Calculated properties

crystal	space group	case	method	remark	result	observed
MgPdCu2AuBi	Cm	-	r2SCAN	-	volume 17.0 Å³ per atom	-
Ca3Pd	Pnma, #62	-	r2SCAN	-	shear modulus 14 GPa; Young's modulus 36 GPa	-
RuB2	R-3m, #166	-	optB86b-vdW	-	volume 8.9 Å³ per atom	RuB2 (Pmmn): volume = 8.97 Å³/atom (diffraction)
Bi2FeScO6	P21, #4	-	r2SCAN, with HSE06's ε∞	-	largest longitudinal piezoelectric voltage coefficient 157.8 mV m/N; largest coupling of a longitudinal thickness vibration 49.6 %; largest coupling of a shear thickness vibration 29.5 %; largest harvesting figure e31,f²/ε 26.3 GPa	-
Na2Zn4W4SiO16F6	C2/m, #12	-	r2SCANh, of the electrons alone, at long wavelengths	-	refractive index 1.872; birefringence 0.270	-
Na4Zn2SnGeS8	P1, #1	-	HSE06	-	calculated band gap 3.23 eV	-
W2As4Te3Se	Pm, #6	-	r2SCAN+rVV10	-	shear modulus 26 GPa; Young's modulus 63 GPa	-
NaCa2GdFe4Ti8O24	Pmm2, #25	-	r2SCAN+U	the magnetic order is undecided	largest atomic moment 6.88 μB; magnetisation 0.63 T; lead of parallel spins over the best other order 0.0 meV per magnetic atom	-
Tl2In4Ga4Te19	P-4, #81	temperature: 600, carriers: electrons, doping: 19	r2SCAN's bands with HSE06's correction to the gap (with spin-orbit coupling)	-	calculated band gap with spin-orbit coupling 1.43 eV	-
ScTiTe	Pnma, #62	-	r2SCAN+rVV10	the magnetic order is undecided	net magnetic moment 0.00 μB per atom	-
SiAs12O20	I-4, #82	-	HSEsol	-	calculated least direct gap 4.79 eV; density 3.58 g/cm³; energy above competing phases 35 meV/atom	-
K4SnSi7As12	C2/c, #15	-	r2SCAN	-	formation energy -0.35 eV per atom	-
CsInSi7Te12	P1, #1	temperature: 300	HSE06	-	lattice thermal conductivity along c at 300 K by the Boltzmann equation in HSE06 0.17 W/(m K)	-
Ga4GeAs3	I-42m, #121	-	r2SCAN	-	net magnetic moment 0.00 μB per atom	-
NaLa3RuO6	R-3c	-	PBEsol	-	formation energy -2.67 eV per atom	-
ordered Bi2Te1.5S1.5	R3m, #160	-	r2SCAN+rVV10	-	shear modulus 20 GPa; Young's modulus 49 GPa	-
Hg2CdZnS4	I-42m	temperature: 300, mass of: Cd, mass: 200.6	Boltzmann equation in r2SCAN+rVV10, with Cd's mass set to 200.6	-	mean lattice thermal conductivity at 300 K by the Boltzmann equation in r2SCAN, with one element's mass changed 0.73 W/(m K); lattice thermal conductivity in its best direction at 300 K by the Boltzmann equation in r2SCAN, with one element's mass changed 0.81 W/(m K); lattice thermal conductivity in its worst direction at 300 K by the Boltzmann equation in r2SCAN, with one element's mass changed 0.57 W/(m K); ratio of the best direction's lattice thermal conductivity to the worst's at 300 K by the Boltzmann equation in r2SCAN, with one element's mass changed 1.43; mean lattice thermal conductivity with one isotope of each element at 300 K by the Boltzmann equation in r2SCAN, with one element's mass changed 0.74 W/(m K); mean width of the phonons, as a share of their frequency, at 300 K by the Boltzmann equation in r2SCAN, with one element's mass changed 4.16 %	-
LiCaSn	P63/mmc, #194	-	PBEsol	-	density 3.81 g/cm³; energy above competing phases 43 meV/atom; states at Fermi level 0.50 per eV per atom	-
K2CuAuS4	Amm2, #38	-	HSE06	-	calculated band gap 1.43 eV	-
Sc3NbN4(100) surface	Pm-3m, #221	-	PBEsol	-	surface energy 1.45 J/m²	-
Lu2IrB2	P4/mbm, #127	-	r2SCAN	-	bulk modulus 164 GPa	-
MgSc5S6	P-3m1, #164	-	r2SCAN	-	volume 17.7 Å³ per atom	-
Ga2O3	C2/c, #15	-	r2SCAN	-	net magnetic moment 0.00 μB per atom	-
PtVO4	C2/m, #12	temperature: 300	Boltzmann equation in PET-OMat, on a structure that the potential relaxed and DFT didn't	-	mean width of the phonons, as a share of their frequency, at 300 K by the Boltzmann equation in a learned potential 0.90 %; share of the lattice thermal conductivity that is tunnelling between modes at 300 K by the Boltzmann equation in a learned potential 0.45 %; share of the heat-carrying phonons' scattering that is by four-phonon collisions at 300 K by the Boltzmann equation in a learned potential 3.5 %; free path beyond which half of the heat is carried at 300 K by the Boltzmann equation in a learned potential 123.6 nm	-